Simulation summary

Compound	Symmetry	Case	Method	Result	lab value
SnGe	P63/mmc	-	WC	polycrystalline transverse sound velocity 1.606 km/s; Debye temperature (elastic) 185.2 K	-
TiCrN$_{2}$	Imma	-	PET-OMat-S (machine-learned potential)	polycrystalline transverse sound velocity 4.578 km/s; Debye temperature (elastic) 723.4 K	-
CdZnO2	P3m1	-	r²SCAN	polycrystalline transverse sound velocity 1.993 km/s; Debye temperature (elastic) 279.4 K	-
scandium (Sc)	P6/mmm	-	GGA-PBE	polycrystalline transverse sound velocity 2.995 km/s; Debye temperature (elastic) 342.2 K	Sc (P63/mmc): transverse speed of sound = 3.07 km/s (polycrystal, transducer transit time); Sc (α, P63/mmc): Debye temperature = 345.3 K (0 K, calorimetric)
GaAlPSb	Pmm2	-	GGA-PBE	polycrystalline transverse sound velocity 2.984 km/s; Debye temperature (elastic) 336.1 K; hole effective mass (harmonic mean over directions) 0.164 m_e	-
HfVMo$_{2}$	P2/m	-	GGA-PBEsol	polycrystalline transverse sound velocity 2.275 km/s; Debye temperature (elastic) 303.8 K	-
cubic indium(III) nitride	-	-	LDA	polycrystalline transverse sound velocity 2.678 km/s; Debye temperature (elastic) 360.1 K	InN (wurtzite, P63mc): Debye temperature = 660 K (calorimetric, calorimetry)
NbAg	Cmmm	-	GGA-PBEsol	polycrystalline transverse sound velocity 2.153 km/s; Debye temperature (elastic) 281.5 K	-
Al$_{4}$PAs$_{3}$	Pmm2	-	GGA-PBE	polycrystalline transverse sound velocity 3.544 km/s; Debye temperature (elastic) 412.9 K	-
WVN2	Pmm2	-	GGA-PBEsol	polycrystalline transverse sound velocity 4.574 km/s; Debye temperature (elastic) 718.1 K	-
CrMn$_{2}$GaN	P4$_{2}$/mmc	-	SevenNet-l3i5 (machine-learned potential)	polycrystalline transverse sound velocity 3.106 km/s; Debye temperature (elastic) 467.6 K	-
Al$_{4}$P$_{3}$As	I$\bar{4}$2m	-	LDA	polycrystalline transverse sound velocity 4.136 km/s; Debye temperature (elastic) 499.9 K	-
Mg2Hg3Se5	Imm2	-	RPBE	polycrystalline transverse sound velocity 1.597 km/s; Debye temperature (elastic) 172.4 K	-
ReNi$_{2}$Zn	Pmmm	-	optB88-vdW	polycrystalline transverse sound velocity 2.413 km/s; Debye temperature (elastic) 348.5 K	-
Zn$_{5}$Se$_{4}$Te	Imm2	-	optB88-vdW	polycrystalline transverse sound velocity 2.180 km/s; Debye temperature (elastic) 248.2 K	-
InGa$_{5}$P$_{6}$	P3m1	-	GGA-PBEsol	polycrystalline transverse sound velocity 3.326 km/s; Debye temperature (elastic) 399.2 K	-
ScTiN2	P-3m1	-	PET-OMat-S (machine-learned potential)	polycrystalline transverse sound velocity 5.851 km/s; Debye temperature (elastic) 879.5 K	-
TlI-type thallous chloride	Cmcm	-	LDA	polycrystalline transverse sound velocity 1.123 km/s; Debye temperature (elastic) 124.6 K	TlCl (CsCl type, Pm-3m): transverse speed of sound = 1.147 km/s (300 K, Hill average from single-crystal constants, ultrasonic pulse); TlCl (Pm-3m): Debye temperature = 124 K
In$_{2}$GaAl$_{3}$Sb$_{6}$	P3m1	-	r²SCAN	polycrystalline transverse sound velocity 2.400 km/s; Debye temperature (elastic) 252.4 K	-
zirconium germanate (ZrGeO$_{4}$)	Cmmm	-	GGA-PBEsol	polycrystalline transverse sound velocity 4.094 km/s; Debye temperature (elastic) 606.7 K	-
hexagonal diamond Si	P63/mmc	-	PET-MAD-S 1.6 (machine-learned potential)	polycrystalline transverse sound velocity 4.905 km/s; Debye temperature (elastic) 594.3 K	Si (Fd-3m): transverse speed of sound = 5.32 km/s (298 K, quasi-isotropic); Si (cubic, Fd-3m): Debye temperature = 645 K (single crystal)
MnPtSb	P-43m	-	PET-OMat-S (machine-learned potential)	polycrystalline transverse sound velocity 1.594 km/s; Debye temperature (elastic) 195.4 K	-
LiAgCl$_{2}$	Pmn2$_{1}$	-	GGA-PBE	polycrystalline transverse sound velocity 1.356 km/s; Debye temperature (elastic) 157.8 K	-
Sc$_{2}$GaAlN$_{4}$	Imm2	-	PET-MAD-S 1.6 (machine-learned potential)	polycrystalline transverse sound velocity 5.631 km/s; Debye temperature (elastic) 853.4 K	-
MgZnSnSe$_{4}$	Aem2	-	PET-OMAD-S+D3(BJ) (machine-learned potential)	polycrystalline transverse sound velocity 1.783 km/s; Debye temperature (elastic) 203.2 K	-
wurtzite InP	P63mc	-	LAK	polycrystalline transverse sound velocity 2.527 km/s; Debye temperature (elastic) 281.4 K	InP (zincblende, F-43m): transverse speed of sound = 3.1 km/s (300 K), Debye temperature = 321 K (300 K)
RuCoPtSi$_{6}$	P$\bar{3}$m1	P-3m1 order with 33% unlike pairs	PET-OMat-S (machine-learned potential)	polycrystalline transverse sound velocity 2.397 km/s; Debye temperature (elastic) 328.8 K	-
YScAlN3	C2/c	-	PET-MAD-S 1.6 (machine-learned potential)	polycrystalline transverse sound velocity 5.166 km/s; Debye temperature (elastic) 750.2 K	-
ThZr$_{2}$O$_{6}$	P$\bar{3}$1m	-	GGA-PBEsol	polycrystalline transverse sound velocity 3.210 km/s; Debye temperature (elastic) 443.4 K	-
CdMg3SeTe3	Pmm2	-	GGA-PBEsol	polycrystalline transverse sound velocity 1.732 km/s; Debye temperature (elastic) 183.2 K	-
In$_{2}$Ga$_{3}$AlP$_{6}$	P3m1	-	GGA-PBEsol	polycrystalline transverse sound velocity 3.183 km/s; Debye temperature (elastic) 377.2 K	-
LaAgSeTe	P21/c	-	PBEsol+D3(BJ)	polycrystalline transverse sound velocity 1.996 km/s; Debye temperature (elastic) 227.4 K	-